DFT-PBEsol predicts that ilmenite-type SnCaO3 (under an applied pressure of 9 GPa) has a V/N of 13 Å³/atom. Experiment gives SnCaO3 (R-3) at ambient pressure a volume of 13.29 Å³/atom (diffraction).
Stillinger-Weber (force field) gives Zn2SSe (P3m1, trigonal) ((0001)-plane biaxial strain: +2%) a V/N of 22 Å³/atom.
DFT-PBEsol predicts that niobium oxide (NbO2) (I41/amd, tetragonal) has a V/N of 12 Å³/atom. Measurements on NbO2 (I41/a) find a volume of 11.72 Å³/atom (diffraction).
RPBE predicts that Ta (Im-3m) has a V/N of 19 Å³/atom. Experimentally, it has a volume of 18.01 Å³/atom (diffraction).
DFT-r2SCAN predicts that cubic AlN (F-43m, cubic) has a V/N of 10 Å³/atom. Measurements on AlN (P63mc) find a volume of 10.43 Å³/atom (diffraction).
GFN1-xTB (tight binding) gives GeSi2N4 (P21/m, monoclinic) ((001)-plane biaxial strain: +1.6%) a V/N of 12 Å³/atom.
BLYP gives MgCaOS (Cm, monoclinic) (remark: doubtful: the cells may differ in a second way, such as a distortion that only some of them made, so their differences needn't come from the stated change) a V/N of 20 Å³/atom.
DFT-PBE predicts that NbTiCN (R3m, rhombohedral) has a V/N of 10 Å³/atom.
PBE+D3(BJ) gives cadmium zinc sulfide (Cd3ZnS4) (P-43m, cubic) a V/N of 23 Å³/atom.
PET-OMat-S (machine-learned potential) gives the Ti-Ni-Al compound TiNiAl (Amm2, orthorhombic) (+2% uniaxial deformation along [010]) a V/N of 14 Å³/atom.
DFT-PBE gives gallium sulfide (GaS) (Fm-3m, cubic) a V/N of 18 Å³/atom. Experiment gives GaS (P63/mmc) a volume of 21.57 Å³/atom (diffraction).
PBE+D3(BJ) gives ZrTiS2Se2 (P3m1, trigonal) a V/N of 21 Å³/atom.
PBE+U predicts that LiFeGeO4 (P6222) has a V/N of 16 Å³/atom.
DFT-PBEsol gives GeSiO4 (C2, monoclinic) (+1.5% uniaxial deformation along [001]) a V/N of 17 Å³/atom.
DFT-PBE predicts that Ga3Ge2 (P4/mbm) has a V/N of 20 Å³/atom.
DFT-PBE predicts that S (C2/m) has a V/N of 19 Å³/atom. Measurements on S (Fddd) find a volume of 25.76 Å³/atom (298 K, diffraction).
DFT-PBE gives the V-Co-Ni compound VCo2Ni (R-3m, rhombohedral) a V/N of 11 Å³/atom.
PET-OMAD-S (machine-learned potential) gives titanium tantalum carbide (TiTa5C6) (P-3m1, trigonal) a V/N of 11 Å³/atom.
DFT-PBEsol predicts that Ni4Ru4Ge3Si5 (Pm, monoclinic) has a V/N of 13 Å³/atom.
DFT-PBE predicts that vanadium molybdenum carbide (VMoC2) (P4/mmm, tetragonal) ((110)-plane biaxial strain: +0.75%) has a V/N of 10 Å³/atom.
PET-OMat-S (machine-learned potential) gives manganese nickel antimonide (MnNi2Sb) (P4/mmm, tetragonal) (P4/mmm ordering, 67% unlike pairs) a V/N of 14 Å³/atom. Measurements on MnNi2Sb (Fm-3m) find a volume of 13.50 Å³/atom (diffraction).
SevenNet-l3i5 (machine-learned potential) predicts that vanadium tantalum silicide (VTa2Si6) (Fmmm, orthorhombic) has a V/N of 14 Å³/atom.
MACE-MPA-0 (machine-learned potential) predicts that zirconium tantalum titanium silicide (ZrTaTi6Si8) (Pmm2, orthorhombic) (under an applied pressure of 12 GPa) has a V/N of 14 Å³/atom.
rVV10 gives 1T-CrSe2 a V/N of 21 Å³/atom.
SevenNet-l3i5 (machine-learned potential) gives Zr4S7Se (R3m, rhombohedral) a V/N of 24 Å³/atom.
PET-OMat-S (machine-learned potential) gives epsilon-FeSi-type NiSi a V/N of 11 Å³/atom. As measured, NiSi (Pnma) has a volume of 12.09 Å³/atom (diffraction).
PET-OMat-S (machine-learned potential) predicts that InLiPI (R3m, rhombohedral) (under an applied pressure of 2 GPa) has a V/N of 24 Å³/atom.
DFT-PBE predicts that the Au-Li compound Au4Li (R-3m, rhombohedral) ((0001)-plane biaxial strain: -0.5%) has a V/N of 17 Å³/atom.
DFT-PBE predicts that SiGe (P-6m2, hexagonal) ((0001)-plane biaxial strain: +0.8%) has a V/N of 22 Å³/atom.
PBE+D3 gives SnSiSe4 (P2, monoclinic) a V/N of 29 Å³/atom.
DFT-PBEsol gives In3NAsSb (P3m1, trigonal) a V/N of 25 Å³/atom.
WC gives Rh (Fm-3m) a V/N of 14 Å³/atom. In experiments on Rh (Fm-3m), the volume is 13.75 Å³/atom (diffraction).